Task: estimate the GGA-PBEsol result for Sc4NiPt3Sb4 (space group P-43m).
Answer: volume 20.3 Å³/atom

Q: What does PET-OMAD-S (machine-learned potential) give for the Hf-Nb-Ga compound Hf2NbGa (space group P4/mmm, tetragonal) (remark: without LO-TO splitting)?
A: The highest zone-center phonon frequency is 187 cm-1.

Experiment gives LaNi2P2 (I4/mmm) a resistivity of 152 μΩ cm (polycrystal, 300 K, four-probe ac).
Q: What does GGA-PBEsol give for LaNi2P2 (space group I4/mmm)?
A: The phonon-limited resistivity at 300 K is 23.2 μΩ cm.

Q: What does PBEsol+DMFT give for Ru4SnN2O (space group P-6m2, hexagonal)?
A: The largest lasting moment of a d shell in the paramagnet is 0.348 μB, the largest instantaneous moment of a d shell is 1.622 μB and the mass enhancement of the quasiparticles is 1.336.

Task: estimate the GGA-PBEsol result for the Sc-Ru-Ni compound Sc2RuNi (space group Fm-3m, cubic) (remark: without LO-TO splitting).
Answer: highest zone-center phonon frequency 272 cm-1

Q: What does r²SCAN give for the Ba-Pd-Pt-Ag compound BaPd2Pt2Ag (space group Imm2, orthorhombic)?
A: The volume is 19.4 Å³/atom.

Task: estimate the GGA-PBEsol result for barium cadmium tungsten oxide (Ba2CdWO6) (space group I4/m, tetragonal).
Answer: formation energy -2.47 eV/atom

Q: What does HSE give for lanthanum iridium oxide (La6IrO12) (space group R-3, rhombohedral) (+2.4% strain along [0001], no Poisson relaxation)?
A: The net magnetic moment is 0.16 μB/atom.

Task: estimate the GGA-PBEsol result for the Mg-Sc compound Mg3Sc2 (space group R-3m, rhombohedral).
Answer: bulk modulus 43 GPa

Q: What does HSE12 give for Y2SSe2 (space group Immm)?
A: The theoretical smallest direct gap is 2.686 eV.

Q: What does SevenNet-0 (machine-learned potential) give for the Mn-Al compound Mn5Al2 (space group R-3m, rhombohedral)?
A: The volume is 11.9 Å³/atom.

Q: What does WC give for KPN2 (space group Fd-3m, cubic) (using the RbPN2 cell parameters)?
A: The theoretical smallest direct gap is 2.282 eV.